We ran HSE06@PBE on AgI [Fm-3m] and found that its calculated E_gap is 1.71 eV. In experiments on AgI (phase not stated), the band gap is 2.8 eV (direct).

We ran r²SCAN on tetragonal sodium silver chloride (NaAgCl2) [P4/mmm, no. 123] (under biaxial strain of +2.4% in the (110) plane, other dimensions fixed) and found that its calculated E_gap is 1.87 eV.

We ran GGA-PBEsol on orthorhombic tridymite (SiO2) [C222_1, no. 20] (under biaxial strain of -1.6% in the (100) plane) and found that its calculated E_gap is 5.64 eV. Measurements on unstrained SiO2 (α-quartz, P3121) find a band gap of 8.9 eV.

We ran GGA-PBEsol on NaNbO2S [P4/mmm] (at 10 GPa) and found that its calculated E_gap is 0.90 eV.

We ran HSE06@PBE on a two-dimensional crystal of Ga3P2N and found that its calculated E_gap is 2.17 eV.

When orthorhombic SiSn [Imm2, no. 44] is calculated with HSE, the calculated E_gap is 0.26 eV.

We ran PBE0 on orthorhombic Pb2SSe [Amm2, no. 38] and found that its calculated E_gap is 1.89 eV. Experimentally, PbS0.5Se0.5 (alloy, Fm-3m) has a band gap of 0.33 eV (300 K).

We ran GLLB-SC on a two-dimensional crystal of cadmium chloride (CdCl2) and found that its calculated E_gap is 6.54 eV.